First-principles data

Experiment gives undoped Si (diamond cubic, Fd-3m) a band gap of 1.1 eV. According to GGA-PBEsol, a neutral Si interstitial in diamond cubic Si in Fd-3m (54-atom cell) has a calculated largest energy gap near the Fermi level of 0.406 eV and a calculated energy of the lowest unoccupied state relative to the highest occupied state of 0.000 eV.
When undoped La2O3 (P-3m1) is measured, the band gap is 5.4 eV. According to WC, Ba substituting for La in La2O3 in C2/m (under -4.5% of biaxial strain in the (11-20) plane, 25% Ba) has a calculated largest energy gap near the Fermi level of 3.617 eV and a calculated energy of the lowest unoccupied state relative to the highest occupied state of 0.000 eV.